Computed values

We ran r2SCAN on Mn4 P2 Y1 (space group P4$_2$/mnm) and found that its mean atomic volume is 14.6 Å^3/atom.
When As1 H2 O3 Rb1 Se1 (space group Cm) is calculated with r2SCAN, the mean atomic volume is 17.0 Å^3/atom.
When N2 S1 Sb1 Zr4 (space group P-6m2) is calculated with r2SCAN, the mean atomic volume is 16.2 Å^3/atom.
We ran r2SCAN on F12 Rb6 Ru1 (space group R-3) and found that its mean atomic volume is 24.3 Å^3/atom.
When La2 Ni4 Rh1 Si3 (space group P-4m2) is calculated with r2SCAN, the mean atomic volume is 16.2 Å^3/atom.
We ran r2SCAN on La10NiSi5 (space group Fmm2) and found that its mean atomic volume is 28.2 Å^3/atom.
When Au1 Nb1 Zn1 (space group P4/nmm) is calculated with r2SCAN, the mean atomic volume is 16.4 Å^3/atom.
We ran r²SCAN+U on Co9 Cu3 O16 (space group R3m) and found that its mean atomic volume is 9.5 Å^3/atom.
When In1 La1 O6 W1 (space group P-31c) is calculated with r2SCAN, the mean atomic volume is 14.3 Å^3/atom.
When Al2 Am1 Ce1 O6 (space group Imm2) is calculated with r²SCAN+U, the mean atomic volume is 10.7 Å^3/atom.
When Mg4 Sn5 (space group I4/mmm) is calculated with r2SCAN, the mean atomic volume is 24.2 Å^3/atom.
In the lab, Ag3 K3 Se8 Ta2 (C2/c) shows a volume of 29.98 Å³/atom (diffraction). We ran r²SCAN+rVV10 on Ag3 K3 Se8 Ta2 (space group C2/c) and found that its mean atomic volume is 29.5 Å^3/atom.
We ran r2SCAN on Cu2 Mn1 Ni1 (space group I4/mmm) and found that its mean atomic volume is 11.8 Å^3/atom.
We ran r²SCAN+rVV10 on Na3Sc3PaSe8 (space group R-3m) and found that its mean atomic volume is 24.7 Å^3/atom.
We ran r2SCAN on Ge2 In1 Y3 (space group Pnma) and found that its mean atomic volume is 24.9 Å^3/atom.
When Mn1 Ni3 S4 (space group P-43m) is calculated with r2SCAN, the mean atomic volume is 16.9 Å^3/atom.
We ran r2SCAN on Ag4 Ca2 La1 (space group Immm) and found that its mean atomic volume is 26.1 Å^3/atom.
When SrLa5Sb6 (space group C2/m) is calculated with r²SCAN+rVV10, the mean atomic volume is 35.2 Å^3/atom.
We ran r2SCAN on Co1 Ti8 V2 (space group C2/m) and found that its mean atomic volume is 15.9 Å^3/atom.
We ran r2SCAN on AcV3O9 (space group C2221) and found that its mean atomic volume is 17.1 Å^3/atom.
When Ag1 Sc2 Y1 (space group Pnma) is calculated with r2SCAN, the mean atomic volume is 24.7 Å^3/atom.
We ran r2SCAN on As1 Rh1 Zr1 (space group Pnma) and found that its mean atomic volume is 16.5 Å^3/atom.
We ran r2SCAN on Au1 Cu1 Pt2 (space group R-3m) and found that its mean atomic volume is 15.0 Å^3/atom.
When Ta2Sb2S7 (space group Imm2) is calculated with r²SCAN+rVV10, the mean atomic volume is 25.5 Å^3/atom.
We ran r2SCAN on B1 Co2 La1 P1 (space group I4mm) and found that its mean atomic volume is 14.5 Å^3/atom.
When Ag3 F1 I2 (space group Cmcm) is calculated with r²SCAN+rVV10, the mean atomic volume is 25.6 Å^3/atom.
When FePdTeO6 (space group C2) is calculated with r²SCAN+U, the mean atomic volume is 11.3 Å^3/atom.
When La2Al2Ge3 (space group C2/m) is calculated with r2SCAN, the mean atomic volume is 23.9 Å^3/atom.
When As1 Bi1 Nb2 Ru2 (space group Pm) is calculated with r2SCAN, the mean atomic volume is 19.0 Å^3/atom.
When Ba3 Rh4 Sn16 (space group I4/mmm) is calculated with r2SCAN, the mean atomic volume is 27.3 Å^3/atom.
We ran r2SCAN on Cu2ZnF6 (space group Pnnm) and found that its mean atomic volume is 12.0 Å^3/atom.
As measured, Ba1 F6 Te1 (Fdd2) has a volume of 16.11 Å³/atom (diffraction). We ran r2SCAN on Ba1 F6 Te1 (space group P2$_1$/c) and found that its mean atomic volume is 15.8 Å^3/atom.